DFT results

| Compound | Symmetry | System | Method | Calculated band gap [eV] | lab value |
|---|---|---|---|---|---|
| monoclinic Zr₂V₂S₇Se | Cm, no. 8 | on the lattice of Zr2Sn2S7Se | DFT (r2SCAN) | 0.3 | - |
| tetragonal Ti₄WN₅ | I4/mmm, no. 139 | - | DFT (r2SCAN) | 0.0 | - |
| orthorhombic Sr₄In₂Zn₆Sn₃Ge₅ | Fmm2, no. 42 | +0.75% biaxial strain in the (001) plane | hybrid DFT (HSE06) | 0.0 | - |
| rhombohedral Ba₃V₂O₈ | R-3m, no. 166 | +2% biaxial strain in the (0001) plane | hybrid DFT (HSE06) | 5.4 | unstrained Ba3V2O8 (R-3m): band gap = 3.8 eV (powder, diffuse reflectance) |